Simulation summary

## breithauptite (nickel monoantimonide), -0.75% (0001) biaxial strain
PET-OMat-S (machine-learned potential) results
V/N: 17.4 A^3/atom
measured: unstrained NiSb (P63/mmc): volume = 17.28 Å³/atom (diffraction)

## ordered Sn$_{0.5}$Ge$_{0.5}$O$_{2}$ (#65), uniaxial strain ∥ [010]: +1.5%
DFT (PBE) results
strain energy per atom: 2.464 meV atom⁻¹
uniaxial normal stress (compression negative): 5.050 GPa

## RbSnF$_{3}$ (#221)
SevenNet-l3i5 (machine-learned potential) results
compression modulus: 44 GPa

## Ta$_{2}$W$_{2}$S$_{5}$Se$_{3}$ (#8)
PBE+D3(BJ) results
V/N: 19.0 A^3/atom

## ordered Cd$_{0.5}$Zn$_{0.5}$Se (#160)
r2SCAN meta-GGA results
C33: 104.8 GPa
C44: 18.03 GPa
ν$_{VRH}$: 0.337
longitudinal acoustic velocity (polycrystalline average): 3.945 km/s
speed of sound (shear waves, polycrystal): 1.956 km/s
θ$_{D}$ from elastic constants: 221.8 K

## K$_{3}$TaNb$_{2}$O$_{9}$ (#8), +3% biaxial strain in (001), no Poisson relaxation
DFT (PBEsol) results
electron effective mass m*: 0.59 mₑ

## CdMg4S3Se2 (R3m)
DFT (PBEsol) results
frequency of the lowest Γ-point optical mode (negative values denote imaginary frequencies): 32.83 1/cm

## Hf$_{2}$ZrSnS$_{8}$ (#121)
DFT (PBE) results
remark: doubtful: the cell is unstable against strain in DFT
C11: 151.5 GPa
C12: 90.69 GPa
C13: 49.96 GPa
C33: 146.4 GPa
C44: -25.01 GPa

## ordered LaI$_{1.5}$Br$_{1.5}$ (#174), -2% (11-20) biaxial strain
DFT (PBEsol) results
electron effective mass m*: 1.49 mₑ

## L12 HfRh$_{3}$
DFT-LDA results
compression modulus: 266 GPa

## SrPbSn$_{2}$O$_{6}$ (#123)
MACE-MPA-0 (machine-learned potential) results
V/N: 13.9 A^3/atom

## AlBNP (#8)
r2SCAN meta-GGA results
remark: doubtful: it includes the strain energy of another functional's geometry
formation energy per atom: -0.46 eV per atom

## Mo3IrO8 (R-3)
DFT-LDA results
magnetic moment per atom: 0.26 μB per atom

## ordered Sc$_{0.8}$Al$_{0.2}$N (#12)
DFT (PBE) results
minimum first-shell distance around Sc: 2.213 Å
first-shell Sc bond distance (max.): 2.303 Å

## In$_{2}$GaAs$_{2}$Sb (#44), +0.75% (001) biaxial strain
DFT (PBE) results
first-shell As bond distance (max.): 2.694 Å
(001) out-of-plane strain: -0.735 %

## LaTe2 (Pmmn)
DFT-LDA results
remark: doubtful: it includes the strain energy of another functional's geometry
formation energy per atom: -1.43 eV per atom

## ordered Ge$_{0.25}$Si$_{0.75}$O$_{2}$ (#160)
HSE06@PBE results
calculated band gap: 6.76 eV

## SrPbCrNbO$_{6}$ (#216), -2.25% (001) biaxial strain
r2SCAN meta-GGA results
magnetic moment per atom: 0.30 μB per atom

## RbN$_{2}$ (#139), constrained to the CsN$_{2}$ lattice
PBEsol+D3(BJ) results
mean density of states in a window of roughly ±0.2 eV centred on E$_{F}$: 0.757 states/eV per atom
mean magnitude of the group velocity on the Fermi surface: 2.941 10⁵ m/s

## TiNbN$_{2}$ (#12), uniaxial strain ∥ [100]: -0.8%
DFT-LDA results
first-shell Ti bond distance (max.): 2.132 Å
mean strain normal to the load axis: 0.241 %

## Bi$_{2}$OTe$_{2}$ (#129)
PET-OMat-S+D3(BJ) (machine-learned potential) results
V/N: 27.8 A^3/atom

## Pt$_{3}$SSe$_{5}$ (#146), +1.5% (0001) biaxial strain
DFT (PBE) results
remark: doubtful
mean density of states in a window of roughly ±0.2 eV centred on E$_{F}$: 0.197 states/eV per atom

## Ta$_{2}$F (#12)
PET-MAD-S 1.6 (machine-learned potential) results
formation energy per atom: -1.05 eV per atom

## indium(III) phosphide (#186), constrained to the InAs lattice
TPSS results
remark: doubtful: the gap is so narrow that the bands may be crossed or inverted
calculated minimum direct band gap: 0.112 eV
measured: InP (P63mc): band gap = 1.42 eV (nanostructure, 300 K, photoluminescence)